Computed values

We ran r2SCAN on gamma-MgH2 (space group Pbcn) (-0.8% uniaxial strain along [010]) and found that its cell volume per atom is 9.8 Å³/atom. In experiments on unstrained MgH2 (P42/mnm), the volume is 10.27 Å³/atom (diffraction).
When Ag2ZnBr4 (space group Aem2) is calculated with PET-MAD-S 1.6 (machine-learned potential), the cell volume per atom is 29.8 Å³/atom.
We ran HSE06+D3(BJ) on C1 O1 Te1 (space group R3m) and found that its cell volume per atom is 26.5 Å³/atom.
When Ag3 Br8 Cu1 (space group R3̄m) (at 1 gigapascals) is calculated with MACE-MPA-0 (machine-learned potential), the cell volume per atom is 25.6 Å³/atom.
We ran PBEsol on F6 Ga1 H6 In1 N2 (space group Cm) (biaxial ε_∥ = -2%, (001) plane) and found that its cell volume per atom is 9.7 Å³/atom.
We ran PBEsol on TaRh3B (space group Pm-3m) and found that its cell volume per atom is 13.3 Å³/atom.
When HfTiN2O (space group I4mm) is calculated with PBEsol, the cell volume per atom is 15.6 Å³/atom.
We ran PET-OMAD-S (machine-learned potential) on Al2 Ir3 Ta1 (space group P6₃/mmc) and found that its cell volume per atom is 14.7 Å³/atom.